First-principles data

Q: What does r2SCAN give for orthorhombic AlCu4La (Cmmm)?
A: The ΔEf is -0.28 eV per atom.

Q: What does r²SCAN+rVV10 give for cubic Mg2SiS4 (Fd-3m)?
A: The ΔEf is -1.21 eV per atom.

Task: estimate the r2SCAN result for rhombohedral SnCa2GeTe4 (R-3m).
Answer: ΔEf -0.96 eV per atom

Task: estimate the r2SCAN result for orthorhombic AlLiSi2As4 (Pna2_1).
Answer: ΔEf -0.36 eV per atom

Q: What does r2SCAN give for orthorhombic PtCo2N (Cmcm)?
A: The ΔEf is 0.10 eV per atom.

Task: estimate the HSE06+D3 result for rhombohedral SnCdTe2 (R3m).
Answer: ΔEf -0.30 eV per atom

Task: estimate the r²SCAN+rVV10 result for Sn3(SO4)2(SeO4)4 (P21/c).
Answer: ΔEf -1.11 eV per atom

Q: What does HSE06 give for monoclinic SbO2F (P2_1/c)?
A: The ΔEf is -1.57 eV per atom.

Q: What does LAK give for triclinic Al3Be12Mg12Si22P47 (P1)?
A: The ΔEf is -0.42 eV per atom.

Task: estimate the r2SCAN result for orthorhombic CuPd2B (Pnma).
Answer: ΔEf -0.15 eV per atom

Task: estimate the r²SCAN+rVV10 result for cubic Sn2BF7 (P2_13).
Answer: ΔEf -2.71 eV per atom

Task: estimate the r2SCAN result for orthorhombic Ni12Ta4C (Cmmm) (no spin).
Answer: ΔEf -0.24 eV per atom

Task: estimate the r2SCAN result for orthorhombic SrRbB3O6 (C222_1).
Answer: ΔEf -2.67 eV per atom

Task: estimate the r2SCAN result for ZrNbGa4 (C2/m).
Answer: ΔEf -0.48 eV per atom

Task: estimate the PBE0 result for monoclinic BiCa16Si7O31F (Cm).
Answer: ΔEf -3.09 eV per atom

Task: estimate the r2SCAN result for rhombohedral W2Hf5C6O2 (R-3m).
Answer: ΔEf -1.25 eV per atom

Task: estimate the r2SCAN result for cubic LiB6 (Pm-3m).
Answer: ΔEf -0.01 eV per atom

Q: What does r2SCAN give for monoclinic AlGaCs2Se3S (C2/c)?
A: The ΔEf is -1.29 eV per atom.

Q: What does r2SCAN give for tetragonal ZnPd5Ni4Ti2 (P4/mmm)?
A: The ΔEf is -0.44 eV per atom.

Q: What does r²SCAN+rVV10 give for cubic Sr3AsCl3 (Pm-3m)?
A: The ΔEf is -2.39 eV per atom.

Q: What does r²SCAN+rVV10 give for trigonal Sr7Cs2 (P-3m1)?
A: The ΔEf is 0.03 eV per atom.

Q: What does r²SCAN+rVV10 give for w-BN (P6_3mc)?
A: The ΔEf is -1.37 eV per atom.
Measurements on it find a formation enthalpy of -263.2 kJ/mol (powder, 298.15 K, fluorine bomb calorimetry).

Q: What does HSE06 give for orthorhombic SnNiCu2 (Pmn2_1)?
A: The ΔEf is -0.10 eV per atom.
As measured, SnNiCu2 (alloy, Fm-3m) has a formation enthalpy of -56.39 kJ/mol (298 K, tin solution drop calorimetry).

Q: What does r2SCAN give for monoclinic ZnAu6Ag3 (P2_1/m)?
A: The ΔEf is -0.10 eV per atom.

Q: What does r2SCAN give for monoclinic Al4V (C2/m)?
A: The ΔEf is -0.24 eV per atom.

Q: What does r²SCAN+D4 give for trigonal Y2Cu2O3HSeS (P-3m1)?
A: The ΔEf is -2.08 eV per atom.

Task: estimate the r2SCAN result for cubic CdCa7O8 (Fm-3m).
Answer: ΔEf -2.98 eV per atom

Q: What does r2SCAN give for Hf12Ga4Sn5B12 (P321)?
A: The ΔEf is -0.73 eV per atom.

Task: estimate the r²SCAN+rVV10 result for Te4S5 (C2).
Answer: ΔEf 0.05 eV per atom

Q: What does r2SCAN give for tetragonal MoO3 (P4/nmm)?
A: The ΔEf is -2.04 eV per atom.
Measurements on MoO3 (Pnma) find a formation enthalpy of -712 kJ/mol (298 K).

Task: estimate the r²SCAN+rVV10 result for Mg2ZnO3 (P21/m).
Answer: ΔEf -2.55 eV per atom

Task: estimate the r²SCANh result for NbSb31O48 (P1).
Answer: ΔEf -1.40 eV per atom